Computed values

Compound  Space group  System  experiment  Theory  Remark  Result
WCo3  P4/mmm  -  -  PBEsol+DMFT  -  largest long-lived d-shell local moment in the paramagnetic state 0.980 μ_B; maximum instantaneous local moment of a d shell 1.674 μ_B; quasiparticle mass enhancement 2.491
Sc3As2Se  P-3m1  -  -  HSE12s  -  computed E_gap 0.0 eV
TeSe3O  P1  +3% biaxial strain parallel to (001), zero out-of-plane strain  -  PBEsol  -  E(ε) − E(0) 5.314 meV/atom; average in-plane stress (tensile positive) 1.074 GPa
K3InF6  I4/m  -  K3InF6 (Fd-3): volume = 17.36 Å³/atom (diffraction)  r2SCAN  -  V/N 18 Å³ per atom
PdTeO3  P21/m  biaxially strained by +2% in the (001) plane  -  evGW0@PBEsol  -  computed E_gap 1.9 eV
Ti2Pt3Ni3  Pmmm  uniaxial [010] strain of +1%  -  r2SCAN  -  lattice parameter along the a axis 3.703 angstrom; length of lattice vector b 3.834 angstrom; length of lattice vector c 7.540 angstrom; calculated density 13.29 g/cm^3; mean nearest-neighbour distance 2.613 angstrom; shortest Pt–X distance (X in the first shell) 2.595 angstrom
VNi3  P63/mmc  -  -  RPA@r2SCAN  -  ΔHf -0.2 eV atom⁻¹
Mg6S5Se  C2/m  -  -  MACE-MPA-0 (machine-learned potential)  -  lowest ω_opt(Γ) (< 0 if imaginary) 120.9 1/cm
PdAu  R-3m  -  -  r2SCAN  doubtful: the k-mesh, or the interpolation on it, may be too coarse  density of states within about 0.4 eV of the Fermi energy 0.800 states/eV per atom
Fe4Pt2Au3  Imm2  -  -  r2SCAN  -  ΔHf 0.0 eV atom⁻¹
RuCo3Al4  P4/mmm  -  -  LDA  -  density of states within about 0.2 eV of the Fermi energy 0.318 states/eV per atom
VAu2Ag6  C2/m  -  -  PBEsol+DMFT  not the ground state  largest long-lived d-shell local moment in the paramagnetic state 3.225 μ_B; maximum instantaneous local moment of a d shell 3.427 μ_B
PbCoF4  C2/m  -  -  PBEsol+DMFT  -  largest long-lived d-shell local moment in the paramagnetic state 2.941 μ_B; maximum instantaneous local moment of a d shell 2.954 μ_B
LuFe2CoC  P4/mmm  on the lattice of ScFe2CoC  -  rVV10  doubtful: the result may owe much to the strain of another method's geometry  maximum local spin moment 0.789 μ_B
Ti4Ru2NiAl9  P4mm  -  -  HSE06  -  density of states within about 0.4 eV of the Fermi energy 0.492 states/eV per atom; GH 66.91 GPa; polycrystalline Young's modulus (Hill) 173.5 GPa; elastic stiffness c11 215.1 GPa; elastic stiffness c12 106.5 GPa; elastic stiffness c13 108.9 GPa
AgHBr2  I4/mcm  -  -  LDA  without LO-TO splitting  highest Γ-point phonon frequency 1022 1/cm